Calculated properties

formula; space group; system; functional; average volume per atom [Å3/atom]; measured
ScCu2InO4; P-3m1; -1% biaxial strain in the (0001) plane; LDA; 13; -
GaVO4 (gallium vanadate); Cmmm; -; PBE; 10; -
SiZrO4; P-4m2; at 3 GPa; PET-OMat-S (machine-learned potential); 10; SiZrO4 (I41/amd) at ambient pressure: volume 10.86 Å³/atom (diffraction)
Sc2InN3; Immm; -1.2% biaxial strain in the (001) plane; PBEsol; 11; -
Na2PbO2 (sodium plumbite); C2/c; -; SCAN; 19; -
TaAl; R-3m; -; WC; 17; -
CdI2-type hafnium diselenide; -; -; MACE-MPA-0+D3(BJ) (machine-learned potential); 24; -
NaMnGaF6; P-31c; -; PBE+U; 13; -
PtCuSn2; P-3m1; +0.8% biaxial strain in the (0001) plane; PBEsol; 19; -
beta-tin nitride; P6_3/m; +2% uniaxial strain along [0001]; PBEsol; 17; -
FeSi-type RuGe; -; at 3 GPa; CHGNet 0.3.0 (machine-learned potential); 14; -
TiPtSiGe; Pmc2_1; +1.5% biaxial strain in the (001) plane; LAK; 17; -
Zr3Se4Te2; C2/m; at 1.5 GPa; optB88-vdW; 27; -
GdFe10Si2; Immm; -; PBE+U; 13; -
InGaAsSb; R3m; -; revPBE; 30; -
Ga3InN4; R-3m; at 20 GPa; PBEsol; 9; -